First-principles data

Compound & Space group & System & Method & Remark & Result & lab value \\
\hline
Cu2SiSe4 & I-42m & - & HSE06 & doubtful: it includes the strain energy of another functional's geometry & formation energy -0.22 eV/atom & - \\
ordered Sc0.5Ga0.25Al0.25N & C2/m & (010) surface, 7.7 Å thick film & PBEsol & - & ionization energy 3.95 eV & - \\
VFeGa & I4mm & (110) surface, 10.0 Å thick film & HSE06 & - & calculated band gap 0.00 eV & - \\
Pt2Pd8Sn & C2/m & (001) surface, 11.9 Å film & r2SCAN & - & mean distance to the nearest neighbour 2.706 Å; distance between the film's outermost nuclei 11.20 Å; shortest distance between two atoms 2.645 Å & - \\
CrAlSe3 & P21/m & ultrathin sheet, 1L & PBEsol+U+SOC & - & largest spin moment on one atom 3.261 μB; largest orbital moment on one atom, in size 0.004 μB & - \\
V2Sn3Se10 & C2/m & ultrathin sheet, 2 monolayers & r2SCAN+D3(BJ) & - & net magnetic moment 0.14 μB/atom & - \\
ordered GeS0.25Se0.75 & Pm & neutral Se interstitial, 32 atoms per supercell & TASK & - & calculated widest gap near the Fermi level 1.427 eV; calculated gap between filled and empty levels 1.427 eV & GeS0.25Se0.75 (alloy, Pnma): band gap 1.27 eV (nanostructure, diffuse reflectance) \\
BaNiGe & Pnma & (100) surface, 11.7 Å thick film & HSE06 & doubtful: it includes the strain energy of another functional's geometry & surface energy 0.71 J/m2 & - \\
RhCuAl2 & Fm-3m & - & MS-B86bl & - & density of states within about 0.4 eV of the Fermi level 0.366 states/eV per atom & - \\
P & - & O substituting for P in a sheet, 1 in 48 & r2SCAN & - & substitution energy -0.54 eV & - \\
Co2AlSi2 & P-3m1 & As substituting for Si, 1 in every 18 substituted & HSE06 & - & substitution energy 0.83 eV & - \\
Mo2S3Se & Pmc21 & - & r2SCAN+D3(BJ)-ATM & - & calculated smallest direct gap 1.579 eV & - \\
In3Cu2Co2Sb3 & P3m1 & (11-20) surface, 6.2 Å film & HSE06 & doubtful: it includes the strain energy of another functional's geometry & surface energy 0.73 J/m2 & - \\
Hf2TiV2Se10 & P-3m1 & - & HSE06+D3(BJ) & - & density of states within about 0.4 eV of the Fermi level 0.222 states/eV per atom; spin polarisation near the Fermi level 79.01 %; largest spin moment on one atom 1.402 μB & - \\
ordered Al0.5Ga0.5O & Imm2 & - & HSE06 & - & calculated band gap 3.88 eV & - \\
RuCo2Cu & P4/mmm & neutral Cu vacancy, 32 atoms per supercell & PBEsol+DMFT & - & largest lasting moment of a d shell in the paramagnet 1.118 μB; largest instantaneous moment of a d shell 1.745 μB & - \\